Calculated properties

At the DFT (PBE) level, Ga3As2Sb in P3m1 shows an a of 4.186 Å and a c-axis lattice parameter of 20.54 Å.
At the DFT (PBE) level, N substituting for O in Sr2RuFeO6 in Fm-3m (8.33% N) (remark: not the ground state; doubtful) shows an a of 7.879 Å, a mean distance between the dopant and its 2 nearest neighbours of 1.797 Å and a ΔV_atom/V_atom of -0.351 %.
According to DFT (PBE), substitutional As on the Sn site (next to 3 Ge and 1 Sn) in Sn3Ge2Si in P3m1 (1 of 12 replaced) has an a of 4.351 Å, a c-axis lattice parameter of 10.60 Å, a mean distance between the dopant and its 4 nearest neighbours of 2.647 Å and a ΔV_atom/V_atom of -0.672 %.
At the DFT-LDA level, substitutional La on the Ca site in fluorite calcium fluoride (1 of 8 replaced) shows an a of 5.400 Å, a mean distance between the dopant and its 8 nearest neighbours of 2.425 Å and a ΔV_atom/V_atom of 3.900 %.
At the DFT (r2SCAN) level, Ti2HfSr3O9 in P-3m1 shows an a of 5.620 Å and a c-axis lattice parameter of 6.897 Å.
According to DFT (PBEsol), TiSi4C5 in R3m has an a of 3.113 Å and a c-axis lattice parameter of 38.74 Å.
According to r2SCAN+D3(BJ), substitutional I on the Se site (3-fold site) in orthorhombic antimony selenide in Pnma (1 of 24 replaced) has an a of 12.03 Å, a b-axis length of 4.049 Å, a c-axis lattice parameter of 11.62 Å, a mean distance between the dopant and its 3 nearest neighbours of 3.161 Å and a ΔV_atom/V_atom of 2.118 %.
At the DFT (PBE) level, ZrCdY2O6 in P21/c shows an a of 9.135 Å, a b-axis length of 5.379 Å, a c-axis lattice parameter of 5.757 Å, a D_calc of 5.607 g/cm^3, a mean nearest-neighbor separation of 2.158 Å and an angle between the a and c axes of the conventional cell of 91.12 degrees.
At the DFT (PBE) level, Zn4Cd4SeTe7 in Pm shows an a of 10.70 Å, a b-axis length of 4.471 Å, a c-axis lattice parameter of 10.71 Å and an angle between the a and c axes of the conventional cell of 93.44 degrees.
At the DFT (PBEsol) level, P substituting for Ge (site 1 of 6) in SnSi5Ge6 in P3m1 (1 in 24) shows an a of 3.993 Å, a c-axis lattice parameter of 19.43 Å, a mean distance between the dopant and its 4 nearest neighbours of 2.363 Å and a ΔV_atom/V_atom of -0.500 %.
According to DFT (PBEsol), Ga3P2N in Cmc21 has an a of 10.86 Å, a b-axis length of 6.234 Å, a c-axis lattice parameter of 5.905 Å, a D_calc of 4.737 g/cm^3, a mean nearest-neighbor separation of 2.095 Å and a mean separation ⟨d⟩ between phosphorus and its 4 closest neighbors of 2.348 Å.
At the DFT (PBEsol) level, ordered Hf0.6Zr0.4N in C2/m shows an a of 10.60 Å, a b-axis length of 3.195 Å and a c-axis lattice parameter of 7.836 Å.
At the DFT (r2SCAN) level, Sr2TiFeO6 in Fm-3m shows an a of 7.743 Å.
At the DFT (r2SCAN) level, S substituting for N (site 7 of 8) in Ge3Si3N8 in Pm (1 in 16) shows an a of 7.809 Å, a b-axis length of 3.074 Å, a c-axis lattice parameter of 7.891 Å, a mean distance between the dopant and its 3 nearest neighbours of 2.218 Å and a ΔV_atom/V_atom of 4.854 %.
According to DFT (PBEsol), substitutional Bi on the Te site (site 2 of 2) in Zn3STe2 in P3m1 (25% Bi doping) has an a of 4.087 Å, a c-axis lattice parameter of 10.37 Å, a mean distance between the dopant and its 4 nearest neighbours of 2.707 Å and a ΔV_atom/V_atom of 0.783 %.
At the DFT (PBEsol) level, CuCo in P-6m2 shows an a of 2.458 Å, a c-axis lattice parameter of 4.166 Å, a D_calc of 9.329 g/cm^3, a mean nearest-neighbor separation of 2.458 Å and a closest atom–atom distance of 2.458 Å.
At the DFT (PBEsol) level, a (111)-oriented slab of chromium (~11 Å thick) shows an a of 3.981 Å, a mean nearest-neighbor separation of 2.325 Å and a vertical distance between the top and bottom atoms of 10.11 Å.
At the DFT (PBE) level, Mo substituting for Ta in C15 TaCo2 in Fd-3m (25% Mo) shows an a of 6.692 Å, a mean distance between the dopant and its 16 nearest neighbours of 2.795 Å and a ΔV_atom/V_atom of -1.240 %.
According to DFT (PBEsol), ordered KCl0.75Br0.25 in R-3m (biaxial ε∥ = +1% in (0001) ∥ {111}_cubic) has an a of 4.511 Å and a c-axis lattice parameter of 43.36 Å.
At the DFT (PBE) level, CuPt-ordered In0.5Ga0.5As in R3m shows an a of 4.223 Å, a c-axis lattice parameter of 20.74 Å, a D_calc of 5.200 g/cm^3, a mean nearest-neighbor separation of 2.539 Å and a closest atom–atom distance of 2.485 Å.
At the DFT (PBE) level, F substituting for O in TeO3 in R-3c (1 in 24) shows an a of 5.088 Å, a c-axis lattice parameter of 13.35 Å, a mean distance between the dopant and its 2 nearest neighbours of 2.090 Å and a ΔV_atom/V_atom of 2.718 %.
At the DFT (PBEsol) level, NbLaBa2O6 in C2/m shows an a of 10.46 Å, a b-axis length of 6.048 Å, a c-axis lattice parameter of 6.141 Å and an angle between the a and c axes of the conventional cell of 125.1 degrees.
According to DFT (PBE), Zn substituting for Al in YInAlN3 in P3m1 (1 in 9) has an a of 3.279 Å, a c-axis lattice parameter of 7.845 Å, a mean distance between the dopant and its 6 nearest neighbours of 2.304 Å and a ΔV_atom/V_atom of 0.683 %.
According to DFT (PBE), PtSrSi in P213 has an a of 6.541 Å, a D_calc of 7.378 g/cm^3, a mean nearest-neighbor separation of 2.637 Å and a closest atom–atom distance of 2.360 Å. As measured, it has a = 6.485 Å.
At the DFT (PBE) level, Ag substituting for Ir in IrRh2 in P-3m1 (under -1.6% of biaxial strain in the (0001) plane ({111} on the underlying cubic axes), 25% Ag) shows an a of 2.675 Å, a c-axis lattice parameter of 6.770 Å, a mean distance between the dopant and its 12 nearest neighbours of 2.725 Å and a ΔV_atom/V_atom of 0.801 %.
At the DFT (PBE) level, NiPt2CoSi4 in Pm shows an a of 5.361 Å, a b-axis length of 3.474 Å, a c-axis lattice parameter of 5.890 Å, a D_calc of 9.387 g/cm^3, a mean nearest-neighbor separation of 2.353 Å and a mean separation ⟨d⟩ between cobalt and its 10 closest neighbors of 2.567 Å.
According to r2SCAN+D3(BJ), antimony selenoiodide in Pnma has an a of 8.837 Å, a b-axis length of 4.139 Å and a c-axis lattice parameter of 10.53 Å. Experiment gives it a = 8.708, b = 4.131, c = 10.422 Å (on the paper's own axes).
At the DFT (PBEsol) level, substitutional P on the N site (site 3 of 4) in Mo3Ta3N4 in P4mm (25% P doping) shows an a of 3.029 Å, a c-axis lattice parameter of 13.75 Å, a mean distance between the dopant and its 6 nearest neighbours of 2.597 Å and a ΔV_atom/V_atom of 10.93 %.
At the r2SCAN+D3(BJ) level, substitutional Bi on the Se site (next to 3 Nb) in WNbSe4 in P-6m2 (25% Bi doping) shows an a of 3.314 Å, a c-axis lattice parameter of 14.05 Å, a mean distance between the dopant and its 3 nearest neighbours of 3.073 Å and a ΔV_atom/V_atom of 4.820 %.
According to DFT (PBEsol), substitutional Pd on the Rh site in 3R-RhCuO2 (1 of 7 replaced) has an a of 3.082 Å, a c-axis lattice parameter of 16.98 Å, a mean distance between the dopant and its 6 nearest neighbours of 2.094 Å and a ΔV_atom/V_atom of 0.884 %.
At the DFT (PBE) level, substitutional Ga on the Sn site (site 2 of 2) in Sn2SiGe3 in P3m1 (1 of 8 replaced) shows an a of 4.204 Å, a c-axis lattice parameter of 10.42 Å, a mean distance between the dopant and its 4 nearest neighbours of 2.528 Å and a ΔV_atom/V_atom of -2.152 %.
According to DFT (PBE), Rh3W in P63/mmc (at a (0001) biaxial strain of +1%) has an a of 5.560 Å and a c-axis lattice parameter of 4.346 Å. Measurements on unstrained Rh3W (P63/mmc) find a = 5.453, c = 4.35 Å (diffraction).